We ran r²SCAN on SmRh2Ge2 [I4/mmm] and found that its formation energy is -1.0 eV/atom.
When WC on 1.4 nm HfO2 and 0.7 nm SiO2, cap plane with 1 Sc, oxygen plane with 3 N is calculated with GGA-PBE, the work of separation is 6.96 J/m².
We ran r²SCAN on the (013) surface of Ba2AuGa [Amm2] and found that its E$_{surf}$ is 0.5 J/m².
We ran r²SCAN on Na$_2$ZnO$_2$ [Pbcn] and found that its formation energy is -1.5 eV/atom. In experiments on Na2ZnO2 (phase not stated), the formation enthalpy is -188 kcal/mol (298 K).
When Sm$_3$Cu$_4$Si$_4$ [Immm] is calculated with r²SCAN (remark: 4f moments left out), the net magnetic moment μ is 0.0 μ_B/atom.
We ran optB86b-vdW on ThOI2 [R3m] and found that its net magnetic moment μ is 0.0 μ_B/atom.
When the (11-21) surface of ZrIrSn [P-62m] is calculated with RPBE (remark: on the IrSn side of (11−21), nearest to Ir and Zr), the dissociative adsorption barrier of gas-phase N$_2$ (RPBE) is 1.17 eV, the dissociation barrier of adsorbed N$_2$ (RPBE) is 1.59 eV and the RPBE transition-state energy for N$_2$ dissociation is 1.17 eV.
When the (110) surface of sulvanite Cu$_3$NbTe$_4$ [P-43m] is calculated with HSE06, with the vacuum from r²SCAN+rVV10, the HSE06 ionization potential is 4.89 eV and the electron affinity χ calculated with HSE06 is 3.35 eV.
When a 0.8-micron AlGaP$_2$ layer with 1E16/cm³ doping is calculated with GGA-PBEsol, the energy above the parent binary compounds is 4.2 meV atom⁻¹.
We ran r²SCAN on Na$_3$ScF$_6$ [R3] and found that its volume is 13 Å³ per atom. Measurements on Na3ScF6 (P21/c) find a volume of 13.20 Å³/atom (diffraction).
When SrGa$_4$O$_7$ [C2/c] is calculated with r²SCAN, the net magnetic moment μ is 0.0 μ_B/atom.
When the (0001) surface of AlB$_2$N$_3$ [P-62m] is calculated with r²SCAN+rVV10, the VBM depth below vacuum (semi-local functional) is 5.25 eV and the CBM depth below vacuum (semi-local functional) is 2.14 eV.